{"compound": "Ti3Ni4Si4", "space_group": "#12", "system": "Hf substitutional on Ti (6-fold site), 1 of 9 replaced", "method": "HSE06", "remark": "doubtful: it includes the strain energy of another functional's geometry", "ΔE_sub [eV]": -0.40}
{"compound": "Sc3InAl2N6", "space_group": "#10", "method": "B3LYP", "computed width of the largest electronic gap close to EF [eV]": 2.432, "computed occupied-unoccupied gap [eV]": 2.432}
{"compound": "Y6PdCu5 (010)", "space_group": "#65", "system": "7.3 Å slab", "method": "BEEF-vdW", "D(E) averaged from about 0.2 eV below to about 0.2 eV above EF [states/eV per atom]": 0.959}
{"compound": "Cu2Zn3", "space_group": "Fdd2", "system": "(100) surface, 8.7 Å film", "method": "BEEF-vdW", "D(E) averaged from about 0.2 eV below to about 0.2 eV above EF [states/eV per atom]": 0.313}
{"compound": "BaScAuS3", "space_group": "#63", "system": "neutral antisite Au on the S sublattice (3-fold site), 36-atom simulation cell, with respect to the elemental phases", "method": "PET-OMAD-S+D3(BJ) (machine-learned potential)", "defect formation energy [eV]": 2.96}
{"compound": "In2W3O12", "space_group": "#60", "method": "r²SCAN+D3(BJ)", "volume per atom [Å^3/atom]": 18.3, "experimental value": "volume 18.38 Å³/atom (diffraction)"}
{"compound": "Cs2BaCd2Te4", "space_group": "C2/m", "system": "(010) surface, 7.1 Å film", "method": "r2SCAN", "surface energy per unit area [J m-2]": 0.41}
{"compound": "MoCo5 (10-10)", "space_group": "#189", "system": "11.3 Å slab", "method": "vdW-DF2", "electron work function [eV]": 4.93}